Mn4Al3Si (P4/mmm), +1.5% biaxial strain in the (001) plane by PBEsol -> density of states within about 0.2 eV of the Fermi level 0.838 states/eV per atom, spin polarisation near the Fermi level -73.72 %, largest spin moment on one atom 1.964 μB, energy relative to the unstrained cell 1.795 meV/atom, mean in-plane stress, positive in tension 1.657 GPa
Li₂InAlSe₃S (#8) by PBEsol -> volume 23.2 Å³/atom
Ga₄AsP₂Sb (#82) by PET-OMat-S (machine-learned potential) -> shear modulus (Hill average) 41.04 GPa, Young's modulus (Hill average) 100.6 GPa, highest zone-centre vibration of the computed cell 339.8 cm⁻¹, energy of mixing from Ga4P3Sb and Ga4As3Sb in the I-42m structure -2.840 meV/atom, Poisson's ratio (Hill average) 0.226, Vickers hardness (empirical estimate) 6.196 GPa
RuCuZn2 (P4/mmm) by vdW-DF3-opt1 -> lowest optical phonon at the zone centre (negative if imaginary) 118.5 cm⁻¹
MgCd3Se4 (P-43m) by HSE06 (remark: doubtful: it includes the strain energy of another functional's geometry) -> energy of formation -0.92 eV/atom
FeCo₂In₄ (#139) by PBEsol (remark: doubtful) -> density of states within about 0.2 eV of the Fermi level 0.505 states/eV per atom, spin polarisation near the Fermi level -46.09 %, shear modulus (Hill average) 61.61 GPa, Young's modulus (Hill average) 156.1 GPa, elastic constant C11 171.9 GPa, elastic constant C12 77.90 GPa
ZnRh₂NiC (#123) by r2SCAN -> density of states within about 0.2 eV of the Fermi level 0.225 states/eV per atom
MgZn2CdTe2Se2 (Pm) by HSE06 -> theoretical band gap 1.48 eV
MgZn₂O₃ (#119), at 8 GPa by r2SCAN -> theoretical smallest direct gap 2.082 eV; vs experiment: MgZn2O3 (alloy, P63mc): band gap 3.99 eV (film, optical transmission)
Ag₅F₄Br (#87) by r2SCAN -> energy of formation -1.03 eV/atom
Mn₃Ni₂ (#123) by r2SCAN -> density of states within about 0.2 eV of the Fermi level 0.492 states/eV per atom, spin polarisation near the Fermi level -36.43 %, largest spin moment on one atom 3.839 μB
GaWO₄F (#129) by PBEsol -> elastic Debye temperature 391.1 K
K₂HfTeO₆ (#225), +1.2% uniaxial strain along [001] by r2SCAN -> volume 12.9 Å³/atom
HgCdSTe (#160), on the lattice of HgZnSTe by r2SCAN -> density of states within about 0.2 eV of the Fermi level 0.039 states/eV per atom
ScBiO₄ (#15), on the lattice of YBiO4 by PBEsol (remark: without LO-TO splitting) -> top optical phonon 561 cm-1
Cs₂AgBiCl₆ double perovskite (#225) by PBE0 -> theoretical smallest direct gap 4.548 eV